Calculated properties

CuSn2ZnO4 in P4mm, at 1 GPa / PBE+D3(BJ) / average volume per atom 14.1 Å3/atom
FePtNi2 in P4mm / DFT (PBE) / average volume per atom 12.5 Å3/atom
tetragonal ordered LiCl0.8Br0.2 in I4/mmm, No. 139, under 4 GPa pressure / DFT (PBEsol) / average volume per atom 15.4 Å3/atom
MnPS3 in C2/m, -1.5% uniaxial strain along [100] / rev-vdW-DF2 / average volume per atom 19.8 Å3/atom
Fe2Ni in P-3m1 / DFT (PBE) / average volume per atom 11.5 Å3/atom
hexagonal MgCuO2 in P-6m2, No. 187 / MACE-MPA-0 (machine-learned potential) / average volume per atom 11.2 Å3/atom
Hf4PtS2Se8 in P3m1 / PBE+D3(BJ) / average volume per atom 23.1 Å3/atom
trigonal ordered Sn0.25Ge0.25Si0.5O2 in P3, No. 143, +1.6% isotropic strain within the (0001) plane / rigid-ion Morse (force field) / average volume per atom 20.4 Å3/atom
orthorhombic Co3PtSi8 in Cmmm, No. 65, under 4 GPa pressure / DFT (PBE) / average volume per atom 13.3 Å3/atom
cubic LaAlO3 in Pm-3m, +3% biaxial strain in the (110) plane / DFT (PBEsol) / average volume per atom 11.2 Å3/atom [lab value: unstrained LaAlO3 (Pm-3m): volume 11.11 Å³/atom (diffraction)]
trigonal ordered In0.25Ga0.75Se0.75S0.25 in P3m1, No. 156 / PBE+D3(BJ) / average volume per atom 24.9 Å3/atom
cubic MnFe3N in Pm-3m, No. 221 / DFT (PBEsol) / average volume per atom 10.6 Å3/atom